DFT results

At the LDA level, ordered TiMo0.5W0.5Ag3Al3 (Fmmm) (uniaxially strained by +2.4% along [010], zero transverse strain) shows a mean density of states in a window of roughly ±0.4 eV centred on E$_F$ of 0.714 states/eV per atom.

At the PBEsol level, Na$_2$LiFeH$_6$ (P$\bar{3}$m1, No. 164) (parallel (FM) spin order) shows a mean density of states in a window of roughly ±0.4 eV centred on E$_F$ of 0.380 states/eV per atom, a degree of spin polarisation around E$_F$ of -99.04 % and a largest local spin magnetic moment μ$_{spin}$ of 1.085 μB.

According to r2SCAN, MnNi$_{15}$ (Pm$\bar{3}$m, No. 221) (at the lattice parameters of MnFe$_{15}$) has a mean density of states in a window of roughly ±0.4 eV centred on E$_F$ of 1.491 states/eV per atom and a degree of spin polarisation around E$_F$ of -74.42 %.

At the SOGGA11 level, Ag$_{12}$NiIn$_3$ (P4/mmm, No. 123) ([001] axis strained uniaxially by -2.4%) shows a mean density of states in a window of roughly ±0.4 eV centred on E$_F$ of 0.391 states/eV per atom.

According to r²SCAN+rVV10, Nb3SnS5Se3 (P3m1) (at 1 GPa) has a mean density of states in a window of roughly ±0.4 eV centred on E$_F$ of 0.481 states/eV per atom.

At the r²SCAN+SOC level, Sc$_2$Ta$_2$BC$_2$ (P1, No. 1) (at the lattice parameters of Sc$_2$Mo$_2$BC$_2$) shows a mean density of states in a window of roughly ±0.4 eV centred on E$_F$ of 0.413 states/eV per atom.

At the PBEsol level, Fe4Pd4Ni5 (I4/m) shows a mean density of states in a window of roughly ±0.4 eV centred on E$_F$ of 0.843 states/eV per atom, a degree of spin polarisation around E$_F$ of -61.22 % and a largest local spin magnetic moment μ$_{spin}$ of 2.962 μB.

According to PBEsol, Sc$_3$CrHf$_3$N$_8$ (R$\bar{3}$m, No. 166) has a mean density of states in a window of roughly ±0.4 eV centred on E$_F$ of 0.278 states/eV per atom, a degree of spin polarisation around E$_F$ of 64.67 % and a largest local spin magnetic moment μ$_{spin}$ of 2.022 μB.

At the LDA level, Sr$_3$NiN$_3$ (Cmcm, No. 63) shows a mean density of states in a window of roughly ±0.4 eV centred on E$_F$ of 0.749 states/eV per atom and a largest local spin magnetic moment μ$_{spin}$ of 0.292 μB.

Experimentally, Ba2YFe3O8 (P4/mmm) has an ordered moment of 3.49 μB (for Fe, 295 K, neutron powder diffraction). According to r2SCAN, Ba$_2$YFe$_3$O$_8$ (P4/mmm, No. 123) has a mean density of states in a window of roughly ±0.4 eV centred on E$_F$ of 0.190 states/eV per atom, a degree of spin polarisation around E$_F$ of -57.72 % and a largest local spin magnetic moment μ$_{spin}$ of 4.040 μB.

At the PBEsol level, BaScRhO6 (P-31c) (-3% biaxial strain in the (0001) plane) shows a mean density of states in a window of roughly ±0.4 eV centred on E$_F$ of 0.701 states/eV per atom, a degree of spin polarisation around E$_F$ of 10.47 % and a largest local spin magnetic moment μ$_{spin}$ of 0.384 μB.

At the HSE06 level, V$_{11}$Co (Immm, No. 71) ([001] axis strained uniaxially by +1.2%) shows a mean density of states in a window of roughly ±0.4 eV centred on E$_F$ of 0.889 states/eV per atom, an E(ε) − E(0) of 0.801 meV/atom and a uniaxial tensile stress (negative in compression) of 1.737 GPa.

At the r2SCAN level, Ir$_2$CoZn (C2/m, No. 12) (parallel (FM) spin order) shows a mean density of states in a window of roughly ±0.4 eV centred on E$_F$ of 0.734 states/eV per atom, a degree of spin polarisation around E$_F$ of -33.89 % and a largest local spin magnetic moment μ$_{spin}$ of 2.093 μB.

At the PBEsol level, Y$_5$ScZn$_6$ (Immm, No. 71) shows a mean density of states in a window of roughly ±0.4 eV centred on E$_F$ of 0.896 states/eV per atom.

According to PBEsol, W3MoCu2Co10 (P4/mmm) (at 7.5 GPa) has a mean density of states in a window of roughly ±0.4 eV centred on E$_F$ of 0.990 states/eV per atom and a degree of spin polarisation around E$_F$ of -8.21 %.

According to PBEsol, Rb$_2$MnFeC$_6$N$_6$ (Fm$\bar{3}$m, No. 225) has a mean density of states in a window of roughly ±0.4 eV centred on E$_F$ of 0.265 states/eV per atom, a degree of spin polarisation around E$_F$ of -91.12 % and a largest local spin magnetic moment μ$_{spin}$ of 0.801 μB.